First-principles data

Crystal & Space group & Case & Theory & Remark & Theoretical bandgap [eV] & measured \\
\hline
Si2Ge2H & - & two-dimensional crystal & HSE06@PBE & - & 1.04 & - \\
GaAlPAs & P3m1 & (11-20) surface, 5.9 Å film & HSE06@PBE & - & 1.71 & - \\
Al2SeS & P-3m1 & - & DFT (LDA) & - & 1.11 & - \\
InGaN2 & I-42d & - & DFT (PBE) & - & 0.31 & In0.5Ga0.5N (alloy, wurtzite, P63mc): band gap 1.75 eV (film, 295 K, optical absorption) \\
ZrN & - & (10-10)-cut slab, ≈11 Å thick, N → P substitution at the outermost N sites & DFT (PBEsol) & - & 0.00 & - \\
Si2SeS3 & Cm & - & DFT (LDA) & - & 2.13 & - \\
Ga2SeS & P3m1 & - & hybrid DFT (HSE06) & - & 2.01 & - \\
AgAl3 & - & (100)-cut slab, parent-cubic {111} orientation, thickness of about 10 Å, with replacement of the outermost aluminum by indium & DFT (LDA) & - & 0.00 & - \\
MgZn3O4 & Cmc2_1 & - & HSE06@PBE & - & 3.14 & Mg0.25Zn0.75O (alloy, wurtzite, P63mc): band gap 3.8 eV (film, 300 K, optical absorption) \\
NaGeSiN3 & Cm & - & DFT (LDA) & - & 3.25 & - \\
(100) GaAl4As5 surface & Imm2 & slab thickness = 8.0 Å & HSE06@PBE & - & 1.78 & - \\
PbGeAs2 & Cm & two-dimensional crystal, 2L & DFT (LDA) & - & 0.15 & - \\
In2NAs & P3m1 & - & PBE+D4 & - & 0.00 & - \\
Fe & - & (001)-cut slab, ≈9 Å thick, Fe → Co substitution at the outermost Fe sites & DFT (PBE) & - & 0.00 & - \\
fluorite-type CoSi2 & Fm-3m & - & WC & - & 0.00 & - \\
Hf2Sn2TeS3Se4 & - & two-dimensional crystal & DFT (PBE) & doubtful: the gap is so narrow that the bands may be crossed or inverted & 0.13 & - \\
(10-10) Nb2AlC MAX phase surface & - & slab thickness = 8.1 Å & DFT (PBE) & - & 0.00 & bulk Nb2AlC (MAX phase, P63/mmc): band gap 0 eV (a metal, no gap) \\
(11-20) tr6-CaSi2 surface & - & slab thickness = 7.7 Å & DFT (PBEsol) & - & 0.00 & bulk CaSi2 (6-layer polytype, R-3m): band gap 0 eV (metallic, no gap) \\
GaLuO3 & R3 & - & HSEsol & - & 4.82 & - \\
(11-20) PbSnSTe surface & R3m & slab thickness = 8.6 Å & hybrid DFT (HSE06) & - & 1.30 & - \\
Ti2Ni2SiGe & P-4m2 & - & PBE0 & - & 1.63 & - \\
beta-Ga2O3 & C2/m & (100) surface, 17.9 Å film & DFT (PBEsol) & - & 2.21 & bulk Ga2O3 (β, C2/m): optical gap 4.7 eV (single crystal, (100) face, UV transmission) \\
B1 AgBr & - & - & B3LYP & - & 2.39 & band gap 2.68 eV \\
Hg2ZnS2Se & P3m1 & - & DFT (r2SCAN) & - & 0.00 & - \\
(001) scheelite ZrGeO4 surface & - & slab thickness = 5.3 Å & HSE06@PBE & - & 5.56 & - \\
(11-20) VNbCN surface & P3m1 & slab thickness = 4.4 Å & DFT (PBE) & - & 0.00 & - \\
(100) In2GaAsSb2 surface & Imm2 & slab thickness = 8.9 Å & HSE06+D3(BJ) & - & 1.36 & - \\
Mg3CdH6F2 & Amm2 & - & DFT (PBEsol) & - & 2.58 & - \\
(100) SnSiO4 surface & P-42_1m & slab thickness = 6.8 Å & GLLB-SC & - & 4.52 & - \\
CrTi3ZrN5 & I4mm & - & DFT (r2SCAN) & - & 0.00 & - \\
In2TeS & P3m1 & - & hybrid DFT (HSE06) & - & 0.53 & - \\
Ga8P5N3 & I-4m2 & - & WC & - & 0.00 & - \\